Calculated properties

DFT (PBEsol) gives rock salt cesium bromide (Fm-3m) (remark: without LO-TO splitting) a highest zone-center phonon of 72 cm⁻¹. When CsBr (Pm-3m) is measured, the highest zone-centre phonon is 76.39 cm⁻¹ (measured phonon dispersion).
rVV10 gives manganese(II) chloride (C2/m) ((001)-plane biaxial strain: -3.6%) a longest distance from Cl to its first shell of neighbours of 2.526 Å and a strain normal to the (001) plane of 2.887 %.